DFT results

HSE06 hybrid DFT predicts that a palladium substitutional on iridium in Y2IrNiAl (space group Imm2, No. 44) (x_Pd = 25%) has an electronic density of states near the Fermi level (within about 0.4 eV) of 0.542 states/eV per atom.
MS-PBEl gives AlB2-type WB2 (space group P6/mmm) a calculated band gap of 0.0 eV. Experiment gives WB2 (P63/mmc) a band gap of 0 eV (metallic, no gap).
PET-MAD-S 1.6 (machine-learned potential) gives a silicon substitutional on gallium (site 4 of 4) in ordered GaP0.875As0.125 (space group Fmm2, No. 42) (substitution level 1/24) a ΔE_sub of 0.7 eV.
HSE06 hybrid DFT gives ordered ScTe0.5S0.5 (space group P63/mmc, No. 194) a calculated band gap of 0.0 eV.